Calculated properties

We ran PET-OMAD-S (machine-learned potential) on antifluorite Li2S (Fm-3m) (at 15 GPa) and found that its bulk modulus is 87 GPa. In the lab, Li2S (Fm-3m) at ambient pressure shows a bulk modulus of 52 GPa.
When ScInN2 (R3m, no. 160) ((0001)-plane biaxial strain: +1.6%) is calculated with MACE-MPA-0+D3(BJ) (machine-learned potential), the energy relative to the unstrained cell is 5.610 meV/atom and the mean in-plane stress, positive in tension is 3.674 GPa.
When fluorite-type LuH2 (Fm-3m) is calculated with AM05, the volume is 10.2 Å³ per atom. As measured, LuH2 (Fm-3m) has a volume of 10.62 Å³/atom (diffraction).
When rock-salt rubidium fluoride is calculated with PBEsol, the volume is 22.1 Å³ per atom. In the lab, RbF (Fm-3m) shows a volume of 22.43 Å³/atom (diffraction).
When B20 PtAl is calculated with PBEsol, the density of states within about 0.2 eV of the Fermi level is 0.210 states/eV per atom, the shear modulus (Hill average) is 81.15 GPa, the Young's modulus (Hill average) is 214.9 GPa, the elastic constant C11 is 320.0 GPa, the elastic constant C12 is 145.8 GPa and the elastic constant C44 is 77.42 GPa.
When matlockite-type SrFCl (P4/nmm, no. 129) is calculated with PET-OMAD-S (machine-learned potential), the shear modulus (Hill average) is 25.95 GPa, the Young's modulus (Hill average) is 66.91 GPa, the elastic constant C11 is 91.61 GPa, the elastic constant C12 is 26.15 GPa, the elastic constant C13 is 41.65 GPa and the elastic constant C33 is 73.51 GPa. In the lab, SrFCl (P4/nmm) shows a C11 of 93.8 GPa (ultrasonic and Brillouin scattering), a C12 of 29.6 GPa (ultrasonic and Brillouin scattering) and a C33 of 76.8 GPa (ultrasonic and Brillouin scattering).
We ran PBE on MgZnSe2 (R-3m, no. 166) (uniaxially strained by -1.2% along [0001]) and found that its computed smallest direct gap is 0.577 eV.
When Ti3WAl2C2 (P3m1) is calculated with r2SCAN, the bulk modulus is 167 GPa.
When ZrWN (P3m1, no. 156) (lattice parameters set to ZrWC values) is calculated with PET-OMat-S (machine-learned potential), the shear modulus (Hill average) is 77.50 GPa, the Young's modulus (Hill average) is 204.5 GPa, the elastic constant C11 is 319.8 GPa, the elastic constant C12 is 95.88 GPa, the elastic constant C13 is 134.5 GPa and the elastic constant C33 is 331.8 GPa.
When SrGaSnH (P3m1, no. 156) is calculated with PBEsol, the lattice constant a is 4.422 Å, the lattice constant c is 5.020 Å, the density is 5.412 g/cm³ and the mean distance to the nearest neighbour is 2.173 Å. When SrGaSnH (P3m1) is measured, a = 4.483, c = 5.191 Å (diffraction).
We ran r2SCAN on HgGa2 (Fm-3m, no. 225) and found that its volume is 21.9 Å³ per atom.
When silicon carbide (P3m1, no. 156) is calculated with PBEsol, the shear modulus (Hill average) is 167.2 GPa, the Young's modulus (Hill average) is 394.9 GPa, the elastic constant C11 is 479.7 GPa, the elastic constant C12 is 87.80 GPa and the elastic constant C13 is 55.28 GPa. In the lab, SiC (phase not stated) shows a shear modulus of 168 GPa (298 K) and a Young's modulus of 420 GPa (fibre).
When PtCu2Al (Fm-3m) is calculated with WC, the volume is 13.1 Å³ per atom.
We ran PBEsol on wurtzite SiGe ((0001)-plane biaxial strain: -1.6%) and found that its elastic constant C33 is 202.0 GPa, its elastic constant C44 is 44.99 GPa, its energy relative to the unstrained cell is 7.396 meV/atom, its mean in-plane stress, positive in tension is -3.492 GPa, its Poisson's ratio (Hill average) is 0.236 and its longitudinal speed of sound in a polycrystal is 6.458 km/s.
We ran PBEsol on HfTiNbN3 (I4mm, no. 107) and found that its volume is 10.5 Å³ per atom.
We ran PBEsol on zinc-blende GaAs (F-43m) (-1% uniaxial strain along [110]) and found that its volume is 22.6 Å³ per atom. Measurements on unstrained GaAs (F-43m) find a volume of 22.59 Å³/atom (diffraction).